{"compound": "Sc2NO", "space_group": "R-3m", "method": "r2SCAN", "density of states N(E) averaged over approximately EF ± 0.2 eV [states/eV per atom]": 0.273, "Fermi-surface average of vF [10⁵ m/s]": 6.626}
{"compound": "Mg4Sn3", "space_group": "Immm", "method": "optB88-vdW", "atomic volume [A^3/atom]": 23.8}
{"compound": "BiSb3S3", "space_group": "R-3m", "system": "-1% biaxial strain in the (0001) plane", "method": "HSE06+D3(BJ)", "density of states N(E) averaged over approximately EF ± 0.4 eV [states/eV per atom]": 0.070}
{"compound": "Ti5Fe4Ni", "space_group": "P4/mmm", "method": "PBEsol", "density of states N(E) averaged over approximately EF ± 0.2 eV [states/eV per atom]": 0.727, "Hill shear modulus [GPa]": 77.41, "aggregate Young's modulus Y (VRH) [GPa]": 205.9, "C11 [GPa]": 353.6, "C12 [GPa]": 103.9, "C13 [GPa]": 157.5}
{"compound": "Ba2InSbO6", "space_group": "P4/mmm", "method": "MACE-MPA-0 (machine-learned potential)", "atomic volume [A^3/atom]": 15.1}
{"compound": "Hf6PtAl2", "space_group": "P-62m", "method": "MVS", "reflectivity R(λ = 589 nm) [%]": 47.98, "refractive index at 589 nm": 3.570, "optical extinction coefficient at a wavelength of 589 nm": 2.563, "refractive index at 193 nm": 1.656, "optical extinction coefficient at a wavelength of 193 nm": 1.948}
{"compound": "GaInO3", "space_group": "R3m", "method": "HSE06", "theoretical band gap [eV]": 1.88, "measured": "GaInO3 (β-Ga2O3 type, C2/m): band gap = 3.3 eV (approximate)"}
{"compound": "Ba5V5O14", "space_group": "P-3m1", "system": "ε_biax = +1% in the (0001) plane", "method": "r2SCAN", "cell length a [Å]": 5.832, "lattice parameter c [Å]": 11.98, "density ρ [g/cm3]": 5.484, "mean nearest-neighbour distance [Å]": 2.040, "min. O–1NN distance [Å]": 1.700, "maximum distance from O to its first-shell neighbors [Å]": 2.012, "measured": "unstrained Ba5V5O14 (P-3m1): a = 5.78, c = 11.897 Å (powder, Guinier XRD)"}